Simulation summary

DFT (PBEsol) run on Hf₂ZrTiO₈ (I4̄2m, tetragonal), neutral oxygen vacancy (4-fold site), 24-atom cell finished: theoretical maximum gap around the Fermi energy = 2.570 eV, theoretical energy gap between occupied and unoccupied states = 0.554 eV
DFT (PBE) run on WMoO₆ (Amm2, orthorhombic), tantalum at the molybdenum position, 1 in 4 (remark: doubtful) finished: total spin moment per cell = 0.373 μ_B, maximum local spin moment = 0.034 μ_B
GFN1-xTB (tight binding) run on α-Si₃N₄ (P31c, trigonal), oxygen at the nitrogen position (site 1 of 4), 1 in 16 (remark: doubtful) finished: theoretical maximum gap around the Fermi energy = 2.759 eV [experiment: undoped Si3N4 (P31c): optical gap 5.6 eV (powder, diffuse reflectance edge)]
AM05 run on In₅AsSb₄ (R3m, rhombohedral), tellurium at the antimony position (site 3 of 4), 8.33% Te finished: DOS within ~0.4 eV of EF = 0.112 states/eV per atom
PBE0@PBE run on B1 AgCl, (001) slab, 5.4 Å film finished: theoretical direct band gap = 4.576 eV [experiment: bulk AgCl (Fm-3m): smallest direct gap 5.15 eV]
DFT (PBE) run on PtCuAl₄ (I422, tetragonal) finished: DOS within ~0.4 eV of EF = 0.364 states/eV per atom
r2SCAN meta-GGA run on FeSb₂ (Pnnm, orthorhombic), (001) slab, 4.7 Å film (remark: doubtful) finished: vacuum work function = 4.46 eV
HSE06 hybrid DFT run on vacancy-ordered double perovskite Cs₂TeCl₆, (111) slab, 18.7 Å film finished: theoretical direct band gap = 3.702 eV